Within PBE, Al4As3Sb (Cm) is found to have a cell volume per atom of 25.1 Å^3/atom.
HfZnO3 (R3c) was studied in MACE-MPA-0 (machine-learned potential) (remark: doubtful), where its lowest zone-center optical phonon frequency (negative if imaginary) equals 42.52 cm-1.
Within LDA, TiHfSi2 (P21/m) (biaxially strained by -1.6% in the (001) plane) is found to have a calculated band gap of 0.00 eV.
LiH (Fm-3m) (+3% uniaxial strain along [110]) was studied in MACE-MPA-0 (machine-learned potential), where its cell volume per atom equals 8.2 Å^3/atom. In the lab, unstrained LiH (Fm-3m) shows a volume of 8.45 Å³/atom (diffraction).
Within PBE, TiSrO3 (P4mm) is found to have a formation energy per atom of -3.14 eV/atom. When TiSrO3 (Pm-3m) is measured, the formation enthalpy is -1671 kJ/mol (298 K, Kubaschewski's thermochemical tables).
Ga2MnV17Ge4 (Pmm2) was studied in PBE, where its magnetic moment per atom equals 0.00 μ_B/atom.
Mg14AgSb (P-6m2) was studied in SevenNet-l3i5 (machine-learned potential), where its cell volume per atom equals 22.4 Å^3/atom.
Zn2SSe (P3m1) (+1.5% uniaxial deformation along [11-20]) was studied in MACE-MPA-0 (machine-learned potential), where its E_strain equals 1.146 meV atom⁻¹ and its axial stress under uniaxial loading (tensile positive) equals 1.108 GPa.
Sn2CuPd (P-3m1) was studied in SevenNet-0 (machine-learned potential) (remark: without LO-TO splitting), where its highest phonon wavenumber at q = 0 (without LO–TO splitting) equals 199 cm-1.
Hg8S4Te3Se (P3m1) was studied in Stillinger-Weber (force field), where its G_VRH equals 17.31 GPa, its Young's modulus (Voigt–Reuss–Hill average) equals 46.88 GPa, its stiffness matrix element C11 equals 74.91 GPa, its stiffness matrix element C12 equals 43.01 GPa, its stiffness matrix element C13 equals 40.04 GPa and its stiffness matrix element C33 equals 85.43 GPa.
Within HSE06@PBE, a sheet of W3MoS2Se6 (+1% in-plane biaxial strain) (remark: doubtful) is found to have an E_vac − E_VBM of 5.61 eV.
baddeleyite-type TiO2 (biaxially strained by -1.5% in the (010) plane) was studied in HSE03, where its calculated minimum direct band gap equals 3.447 eV. As measured, unstrained TiO2 (anatase, I41/amd) has a smallest direct gap of 3.5 eV.
Within PET-OMat-S+D3(BJ) (machine-learned potential), ScGaO3 (C2/m) is found to have a cell volume per atom of 11.9 Å^3/atom.
Within PET-MAD-S 1.6 (machine-learned potential), a sheet of TiZrSe2Te2 (remark: without LO-TO splitting) is found to have a highest phonon wavenumber at q = 0 (without LO–TO splitting) of 267 cm-1.
Sn5Si11 (Pm) was studied in PET-MAD-S 1.6 (machine-learned potential), where its G_VRH equals 37.83 GPa, its Young's modulus (Voigt–Reuss–Hill average) equals 95.51 GPa, its Poisson's ratio from the Hill-averaged bulk and shear moduli equals 0.263, its theoretical Vickers hardness (H_v, empirical model) equals 5.712 GPa, its aggregate compressional wave velocity V_P equals 5.521 km/s and its polycrystalline shear wave velocity equals 3.133 km/s.
WSiC2 (P3m1) (biaxially strained by +2.25% in the (0001) plane) was studied in PBEsol+SOC, where its N(E) within ~0.2 eV of E_F equals 0.256 states/eV per atom and its ⟨v_F⟩ equals 4.503 10⁵ m/s.
CuAu-ordered GaInSb2 (P-4m2) was studied in LDA, where its cell volume per atom equals 30.7 Å^3/atom.
SnNiCu2 (Cmcm) (biaxially strained by +0.5% in the (001) plane) was studied in LDA, where its cell volume per atom equals 13.0 Å^3/atom. Experimentally, unstrained SnNiCu2 (Fm-3m) has a volume of 13.26 Å³/atom (diffraction).
CsAu3S2 (P-3m1) was studied in r2SCAN, where its orientationally averaged effective hole mass (harmonic average) equals 0.585 m0.
Within r2SCAN, Ta3HfO8 (C2/m) (constrained to the HfTi3O8 lattice) is found to have a N(E) within ~0.4 eV of E_F of 0.475 states/eV per atom.
Within PBEsol, InCo6ScN2 (P4/mmm) ((001) in-plane biaxial strain of -3%, no out-of-plane cell relaxation) is found to have a mean NN distance of 2.000 Å, a min. Co–1NN distance of 1.835 Å and a longest Co–neighbour distance in the first coordination sphere of 1.910 Å.
Within PBE, TiHf3O8 (I-42m) (+2.4% uniaxial deformation along [110]) is found to have an orientationally averaged effective hole mass (harmonic average) of 1.749 m0, an E_strain of 0.141 meV atom⁻¹ and an axial stress under uniaxial loading (tensile positive) of 0.711 GPa.
A sheet of PbSe (constrained to the SnSe lattice) was studied in r2SCAN (remark: doubtful: it relaxed to a cell whose proportions differ from the given one's by over 8%), where its E_vac − E_VBM equals 4.40 eV.
ZnCd2Se3 (P3m1) (biaxially strained by +0.75% in the (11-20) plane) was studied in HSE06@PBE, where its calculated band gap equals 1.44 eV. In experiments on unstrained ZnCd2Se3 (alloy, P63mc), the band gap is 1.99 eV (295 K, photoluminescence).
Within PBE, Pd4Sr2As2SbP (P4mm) (biaxially strained by +0.8% in the (100) plane) is found to have a cell volume per atom of 20.9 Å^3/atom.
SnCs4TeS3 (Cc) was studied in LDA (remark: doubtful: it includes the strain energy of another functional's geometry), where its relative energy E_rel (reference: R3m ordering) equals -9.809 meV atom⁻¹.
Mn3Co6Ga2Si (P-3m1) was studied in PBEsol, where its formation energy per atom equals -0.34 eV/atom.
TiSiO4 (Cmmm) (biaxially strained by +1.5% in the (010) plane) was studied in PBE0, where its calculated band gap equals 3.42 eV.
Within PBEsol, GeBiSbTe4 (I-4m2) is found to have a ρ_calc of 6.933 g/cm3, a mean NN distance of 2.985 Å, an a-axis lattice constant of 6.065 Å, a lattice constant c of 11.90 Å and a d_avg (Te site to first-shell neighbours) of 3.032 Å.
Within PET-OMAD-S (machine-learned potential), GaInN2 (P-4m2) (biaxially strained by +1% in the (001) plane) is found to have a cell volume per atom of 13.5 Å^3/atom.
Within GW (G₀W₀@PBE), PbSi2C3 (P3m1) (under 3 GPa) is found to have a calculated band gap of 1.00 eV.
Within LDA (VWN), cubic Li3Bi (Fm-3m) (-0.75% uniaxial strain along [111]) is found to have a conduction-band effective mass of 0.36 m0.